At the SevenNet-0 (machine-learned potential) level, Ca4HfO6 (R-3c) shows a V/N of 14.0 Å3/atom. According to PBE, rock-salt NaBr (at 2 GPa) has a V/N of 25.3 Å3/atom. Measurements on NaBr (Fm-3m) at ambient pressure find a volume of 26.65 Å³/atom (305 K, diffraction). At the PBEsol level, Si2VMo2N5 (R3m) shows a V/N of 8.7 Å3/atom. At the r²SCAN level, CdBe3S2Te2 (Cmm2) shows a V/N of 21.1 Å3/atom. According to PBEsol, Ta3Al3C5 (P63/mmc) (+0.5% uniaxial strain along [1-100]) has a V/N of 11.1 Å3/atom. At the GFN1-xTB (tight binding) level, Mo2CoS4 (C2/m) shows a V/N of 16.0 Å3/atom. As measured, it has a volume of 15.82 Å³/atom (diffraction). At the LDA level, TiO2(B) (C2/m) (under biaxial strain of +1.6% in the (001) plane) shows a V/N of 11.8 Å3/atom. When unstrained TiO2 (P42/mnm) is measured, the volume is 10.41 Å³/atom (diffraction). At the PET-MAD-S 1.6+D3(BJ) (machine-learned potential) level, HgBr2 (P42/nmc) (under biaxial strain of -1% in the (001) plane) shows a V/N of 32.6 Å3/atom. Experimentally, unstrained HgBr2 (Cmc21) has a volume of 32.73 Å³/atom (diffraction). According to PET-MAD-S 1.6 (machine-learned potential), wurtzite GaP (P63mc) has a V/N of 20.2 Å3/atom. Measurements on GaP (F-43m) find a volume of 20.24 Å³/atom (diffraction). According to optB88-vdW, NbNiSi4 (F222) (at 4 GPa) has a V/N of 13.9 Å3/atom. At the PET-OMAD-S (machine-learned potential) level, CuZr2 (C2/m) (under biaxial strain of -2.4% in the (010) plane) shows a V/N of 18.4 Å3/atom. Experimentally, unstrained CuZr2 (I4/mmm) has a volume of 19.33 Å³/atom (diffraction). According to rev-vdW-DF2, W3MoSSe7 (P3m1) (under biaxial strain of +1% in the (0001) plane) has a V/N of 20.5 Å3/atom. At the PBE level, GdPtHgMg (F-43m) (at 3 GPa) shows a V/N of 20.7 Å3/atom. At the PBE level, La2Ni3Ge5 (Ibam) shows a V/N of 17.9 Å3/atom. According to PBEsol, Sr2GaTaO6 (P4/mbm) has a V/N of 12.2 Å3/atom. Experimentally, Sr2GaTaO6 (I4/m) has a volume of 12.27 Å³/atom (298 K, diffraction). According to PW91, Cd (R-3m) has a V/N of 22.8 Å3/atom. When Cd (P63/mmc) is measured, the volume is 21.59 Å³/atom (diffraction). According to PBE, LaPdRuSn2 (I-4m2) (+1.6% [001] uniaxial strain) has a V/N of 22.9 Å3/atom. At the PET-OMat-S (machine-learned potential) level, Gd3AlB (Pm-3m) shows a V/N of 25.6 Å3/atom. At the MACE-MPA-0 (machine-learned potential) level, ordered Cd0.25Zn0.75O (Pm) (+1% [010] uniaxial strain) shows a V/N of 13.5 Å3/atom. At the LDA level, InAlO3 (R32) (+2.25% [1-100] uniaxial strain) shows a V/N of 10.5 Å3/atom. At the PBEsol level, FeNiB2 (Amm2) shows a V/N of 7.8 Å3/atom. At the LDA level, PtAuNi2Si2 (P3m1) (-0.5% biaxial strain in the (0001) plane) shows a V/N of 13.4 Å3/atom. According to PBE, AgInSTe (C2) (I212121 ordering) has a V/N of 29.8 Å3/atom. According to PET-MAD-S 1.6 (machine-learned potential), BeNi (Pm-3m) (+1.6% biaxial strain in the (001) plane) has a V/N of 8.8 Å3/atom. According to PBE, TiSiO4 (P-3m1) (at 2 GPa) has a V/N of 20.2 Å3/atom. According to PBE+D3(BJ), Al2SeS (R3m) has a V/N of 22.9 Å3/atom. According to LDA, Ag3In4 (I4/mmm) has a V/N of 19.9 Å3/atom. At the MACE-MPA-0 (machine-learned potential) level, YMnCo (Imma) shows a V/N of 16.3 Å3/atom. At the RPBE level, ZrSi2O6 (C2) (-1% [100] uniaxial strain) shows a V/N of 16.3 Å3/atom. According to PBE, NaSi (I41/acd) has a V/N of 32.1 Å3/atom. When NaSi (C2/c) is measured, the volume is 24.23 Å³/atom (293 K, diffraction). At the PBE level, Pt3PdGe4 (Pm) (+2% uniaxial strain along [010]) shows a V/N of 16.9 Å3/atom. At the r²SCAN level, Cd3SnTe4 (I4/mmm) shows a V/N of 29.0 Å3/atom.